Benchmark for 10H-SiC (P3m1)

Lattice constant c: calculated: HSE06 hybrid DFT 25.12 Å; DFT-LDA 25.02 Å; r2SCAN meta-GGA 25.18 Å; DFT (PBE) 25.31 Å; DFT (PBEsol) 25.18 Å | expt.: 25.184 Å (α-SiC X, hexagonal); 25.18 Å (10H); 25.183 Å (diffraction)
Lattice constant a: calculated: DFT (PBEsol) 3.079 Å; DFT-LDA 3.059 Å; DFT (PBE) 3.094 Å; r2SCAN meta-GGA 3.077 Å; HSE06 hybrid DFT 3.071 Å | expt.: 3.08 Å (10H); 3.079 Å (α-SiC X, hexagonal)
Volume: calculated: DFT (PBE) 10.5 Å³/atom; HSEsol 10.18 Å³/atom; DFT (PBEsol) 10.33 Å³/atom; GFN1-xTB (tight binding) 11.29 Å³/atom; r2SCAN meta-GGA 10.33 Å³/atom; HSE06 hybrid DFT 10.28 Å³/atom; PET-OMat-S (machine-learned potential) 10.49 Å³/atom; Tersoff (force field) 10.09 Å³/atom; MEAM (force field) 10.35 Å³/atom; PBE+D3(BJ) 10.27 Å³/atom; DFT-LDA 10.14 Å³/atom; AM05 10.32 Å³/atom; PET-OMAD-S (machine-learned potential) 10.35 Å³/atom; SevenNet-0 (machine-learned potential) 10.5 Å³/atom | expt.: 10.34 Å³/atom (diffraction)